Computed values

compound; symmetry; experimental value; method; remark; energy of formation [eV per atom]
titanium indium oxide (TiIn3O6); R3; -; r2SCAN; doubtful: it includes the strain energy of another functional's geometry; -2.13
tellurium(IV) oxide; P212121; TeO2 (P43212): formation enthalpy -322.7 kJ/mol (298.15 K); SCAN; doubtful: it includes the strain energy of another functional's geometry; -1.15
zinc iron oxide (ZnFeO2); P4/mmm; -; PBEsol; -; -1.04
Ni-Au-Sn compound Ni2AuSn; P42/mmc; -; MACE-MPA-0 (machine-learned potential); -; -0.06
ordered Si0.5Sn0.5; Fm-3m; -; MS2; doubtful: it includes the strain energy of another functional's geometry; 0.43
TlAsI4; Cmmm; -; PET-OMAD-S (machine-learned potential); -; -0.40
Nb1 S4 Se4 Sn2 Zr1; P3m1; -; rev-vdW-DF2; -; -0.82
rubidium gallium oxide (Rb3GaO3); C2/m; -; PBEsol; -; -1.62